Compound  Space group  System  Functional  Remark  Result  measured
cubic Au (gold)  Fm-3m  neutral single vacancy (V(Au)), 27-atom simulation cell  WC  doubtful  density of states N(E) averaged over approximately E_F ± 0.4 eV 0.347 states/eV per atom  -
trigonal Hf2TiCN2  P3m1  neutral N vacancy (V(N)) (site 4 of 4), 36-atom simulation cell  DFT-PBE  -  average displacement of first-nearest-neighbor atoms away from the defect site 0.043 Å; largest atomic shift in the host crystal 0.051 Å  -
trigonal Ge5Si3  P3m1  -  GFN1-xTB (tight binding)  -  calculated widest band gap in the vicinity of the Fermi level 0.206 eV; calculated energy gap between occupied and unoccupied states 0.206 eV  -
trigonal CuGaS2 (copper thiogallate)  P3m1  (11-20) face, film thickness 7.6 Å  DFT-PBE  -  average distance from each atom to its closest neighbor 2.258 Å; slab thickness between the outermost nuclei 6.520 Å; separation of the closest pair of atoms 2.172 Å  -
ZrTiSi2  Pmn21  Ge substituting for Si (next to 2 Si, 4 Ti and 3 Zr), 1 in 16  PET-OMAD-S (machine-learned potential)  -  substitution energy E_sub 0.33 eV  -
L10 FePt  P4/mmm  (110) surface, 9.5 Å film  PET-OMat-S (machine-learned potential)  -  E_surf 2.22 J m-2  -
orthorhombic LuTaO4 (lutetium orthotantalate)  Cmmm  -  DFT-r2SCAN  -  volume per atom 12.9 Å³ per atom  LuTaO4 (P2/c): volume = 11.92 Å³/atom (diffraction)
monoclinic Al4PAs3  Cm  (0 1 0) face, film thickness 10.0 Å  DFT-PBE  -  E_surf 0.74 J m-2  -
trigonal GaAlNP  P3m1  (11-20) face, film thickness 8.9 Å  DFT-PBE  -  average distance from each atom to its closest neighbor 1.999 Å; slab thickness between the outermost nuclei 8.079 Å; separation of the closest pair of atoms 1.804 Å  -
TiCo2Mn  Fm-3m  -  RPBE  -  net magnetic moment μ 1.21 μ_B/atom  -
tetragonal NbRu2Al  P4/mmm  (1 1 0) face, film thickness 8.8 Å  PW91  doubtful: it includes the strain energy of another functional's geometry  E_surf 2.22 J m-2  -
TlInBi2  Pmma  Mg substituting for In, 12.5% Mg  DFT-PBEsol  -  density of states N(E) averaged over approximately E_F ± 0.4 eV 0.490 states/eV per atom  -
orthorhombic stannous selenide  Pnma  sheet, number of layers: 2  DFT-r2SCAN  -  VBM depth below vacuum 4.61 eV  SnSe (orthorhombic (GeS-type, Pnma)): ionisation energy = 4.92 eV ((100) face, XPS secondary cut-off)
rhombohedral BiSbSeTe2  R3m  -  r2SCAN+D3(BJ)  -  m_e* 0.10 mₑ  -
monoclinic Ta2VC3  C2/c  -  DFT-PBEsol  -  density of states N(E) averaged over approximately E_F ± 0.4 eV 0.437 states/eV per atom  -
tetragonal Mo2Co  I4/mcm  -  DFT-PBE  -  density of states N(E) averaged over approximately E_F ± 0.2 eV 1.046 states/eV per atom  -